rVV10 predicts that PrLuSe3 (Cmcm) has a V/N of 27.1 A^3/atom. Experiment gives it a volume of 25.67 Å³/atom (193 K, diffraction). vdW-DF2 predicts that SmPd2Al3 (P6/mmm) has a V/N of 19.1 A^3/atom. As measured, it has a volume of 17.76 Å³/atom (diffraction). HSE06+D3 gives Nb5Si3 (I4/mcm) a V/N of 15.2 A^3/atom. As measured, it has a volume of 15.91 Å³/atom (diffraction). SCAN predicts that Li2In2SiSe6 (Cc) has a V/N of 25.7 A^3/atom. Experimentally, Li2In2SiSe6 (Cc) has a volume of 25.07 Å³/atom (296 K, diffraction). DFT (PBE) gives kamiokite (Fe2Mo3O8) a V/N of 11.2 A^3/atom. As measured, Fe2Mo3O8 (P63mc) has a volume of 11.20 Å³/atom (diffraction). vdW-DF2 predicts that 1T-NiTe2 has a V/N of 27.0 A^3/atom. In the lab, NiTe2 (P-3m1) shows a volume of 22.94 Å³/atom (diffraction). MACE-MPA-0 (a learned potential that was trained on PBE), at its own relaxed structure and not DFT's gives cubic GaP a V/N of 20.9 A^3/atom. Experiment gives GaP (F-43m) a volume of 20.24 Å³/atom (diffraction). BLYP predicts that AgAuTe4 (P2/c) has a V/N of 34.2 A^3/atom. When it is measured, the volume is 27.76 Å³/atom (diffraction). PET-MAD (a learned potential that was trained on r²SCAN), at its own relaxed structure and not DFT's gives SnF4 (I4/mmm) a V/N of 13.2 A^3/atom. As measured, it has a volume of 13.01 Å³/atom (diffraction). HSEsol gives RbY(TeO3)2 (Pnma) a V/N of 17.6 A^3/atom. Experimentally, RbY(TeO3)2 (Pnma) has a volume of 17.90 Å³/atom (298 K, diffraction). vdW-DF2 gives rock-salt NaCl (Fm-3m) a V/N of 22.9 A^3/atom. Measurements on NaCl (Fm-3m) find a volume of 22.43 Å³/atom (298 K, diffraction). rVV10 gives CsCl-type ScPd a V/N of 18.4 A^3/atom. As measured, it has a volume of 17.69 Å³/atom (diffraction). rVV10 gives In2Te3 (Imm2) a V/N of 37.4 A^3/atom. When In2Te3 (F-43m) is measured, the volume is 35.18 Å³/atom (diffraction). r²SCANh predicts that pseudo-hollandite TlCr5Se8 has a V/N of 21.8 A^3/atom. In the lab, it shows a volume of 20.76 Å³/atom (diffraction). OFR2 predicts that PrPt2 (Fd-3m) has a V/N of 19.3 A^3/atom. In the lab, it shows a volume of 19.09 Å³/atom (diffraction). r2SCAN meta-GGA predicts that cubic Mg2Ge has a V/N of 21.4 A^3/atom. r²SCAN+D3 predicts that Ti2AlC MAX phase has a V/N of 13.6 A^3/atom. vdW-DF-cx gives In(OH)3 (R-3) a V/N of 9.0 A^3/atom. B3LYP predicts that alpha-LiAlSi2O6 has a V/N of 9.9 A^3/atom. Experiment gives it a volume of 9.72 Å³/atom (diffraction). vdW-DF-cx gives monazite EuPO4 a V/N of 11.9 A^3/atom. Experimentally, it has a volume of 11.73 Å³/atom (diffraction). revPBE+D3 gives bixbyite-type Tm2S3 a V/N of 23.7 A^3/atom. In the lab, Tm2S3 (Ia-3) shows a volume of 24.35 Å³/atom (diffraction). RPBE gives Sr2Co2O5 (Ima2) a V/N of 13.8 A^3/atom. Experimentally, it has a volume of 13.36 Å³/atom (diffraction). DFT-LDA predicts that β-brass (CuZn) (Pm-3m) has a V/N of 11.8 A^3/atom. As measured, CuZn (Pm-3m) has a volume of 12.77 Å³/atom (diffraction). r²SCANh gives BaSm2ZnO5 (Pnma) a V/N of 14.5 A^3/atom. In experiments on it, the volume is 14.66 Å³/atom (diffraction). r2SCAN meta-GGA gives SbF3 (Ama2) a V/N of 16.4 A^3/atom. In experiments on it, the volume is 16.76 Å³/atom (diffraction). MS2 gives L21 Fe2MnSi a V/N of 10.7 A^3/atom. Experimentally, Fe2MnSi (Fm-3m) has a volume of 10.92 Å³/atom (diffraction). r2SCAN meta-GGA gives chalcopyrite ZnGeP2 a V/N of 19.9 A^3/atom. When it is measured, the volume is 20.05 Å³/atom (diffraction). DFT-LDA predicts that Ag7AsS6 (P2_13) has a V/N of 19.0 A^3/atom. In experiments on Ag7AsS6 (P213), the volume is 20.52 Å³/atom (diffraction). BEEF-vdW predicts that K (Im-3m) has a V/N of 75.0 A^3/atom. When it is measured, the volume is 75.62 Å³/atom (diffraction). r²SCAN+D4 gives BiSbTeSe2 (R3m) a V/N of 30.2 A^3/atom. optB86b-vdW predicts that Tl4Nb2S11 (P-1) has a V/N of 25.5 A^3/atom. When it is measured, the volume is 25.44 Å³/atom (diffraction). r²SCAN0 predicts that LuNiC2 (Amm2) has a V/N of 11.4 A^3/atom.